Computed values

CdO (F-43m), (110) surface, 10.9 Å film; PBE; calculated smallest valence-to-conduction band gap at the same k-point: 0.490 eV; vs lab value: bulk CdO (phase not stated): smallest direct gap = 2.28 eV (100 K, thermoreflectance)
WSiC2 (P3m1, No. 156); PBEsol; enthalpy of formation: 0.22 eV atom⁻¹
BiCuOTe (P4/nmm, No. 129), (100) slab, 4.0 Å thick film; PBEsol; average nearest-neighbour interatomic distance: 2.263 Å; height difference between the highest and lowest nuclei in the film: 2.443 Å; closest atom–atom distance: 2.107 Å
Ag2S (silver(I) sulfide) (Cmcm, No. 63), (010) slab, 7.4 Å thick film; PET-OMat-S (machine-learned potential); E_surf: 0.11 J m⁻²
Sc-Hf compound ScHf5 (P-62m, No. 189), (10-10) slab, 4.8 Å thick film; PBEsol; E_surf: 2.11 J m⁻²
3R-molybdenum diselenide, two-dimensional (2D) nanosheet, 4L; LDA (remark: doubtful); E_vac − E_CBM: 4.46 eV
CsAuTe (cesium gold telluride) (Pmma, No. 51), Te-site Sb, biaxial ε∥ = -2.4% on (001), doping level 1/8; PBEsol (remark: doubtful); ⟨dNN⟩ (dopant site, 2-fold coordination): 2.598 Å
PdNiAs (palladium nickel arsenide) (P31m, No. 157), neutral vacancy on the Pd sublattice, 27-atom supercell; PBE; mean density of states in a window of roughly ±0.4 eV centred on EF: 0.573 states/eV per atom
MnCoSi (manganese cobalt silicide) (Pnma, No. 62), (001) slab, 10.2 Å thick film; PBE; work function Φ: 3.93 eV
PtNiSi2 (platinum nickel silicide) (Pmn21, No. 31), (100) slab, 5.2 Å thick film; PBE; average nearest-neighbour interatomic distance: 2.305 Å; height difference between the highest and lowest nuclei in the film: 3.351 Å; closest atom–atom distance: 2.247 Å
Zr3WMo2N6 (R3), Hf substituting for Zr (site 2 of 3), 11.1% Hf; PBE; mean density of states in a window of roughly ±0.4 eV centred on EF: 0.260 states/eV per atom
Heusler InMnNi2; PBEsol; lattice constant a: 5.956 Å; calculated density: 9.028 g/cc; average nearest-neighbour interatomic distance: 2.579 Å; closest atom–atom distance: 2.579 Å; vs lab value: a = 6.069 Å (cubic L2_1 austenite, powder, 300 K, XRD)
Fe2GeS2Se (Pc, No. 7); PBEsol; V/N: 14.2 Å³/atom
TiCu, (001) film, about 12 Å thick, with Zr for the outermost Ti; PBE; mean density of states in a window of roughly ±0.2 eV centred on EF: 0.734 states/eV per atom; spin polarisation near the Fermi level: 9.52 %; maximum local spin moment: 0.276 μB
BaSeS3 (P21/m, No. 11), (100) slab, 16.3 Å thick film; HSE06@PBE; calculated bandgap: 1.93 eV
Ge3Si3C2 (R3m, No. 160), Si-site Ga (next to 3 C and 1 Si), on 1 of 12 sublattice sites; PW91; mean density of states in a window of roughly ±0.4 eV centred on EF: 0.083 states/eV per atom